Benchmark for KAuSe5 (Ibam)

Volume: calculated: r2SCAN+rVV10 28.3 Å³/atom | expt.: 28.57 Å³/atom (diffraction)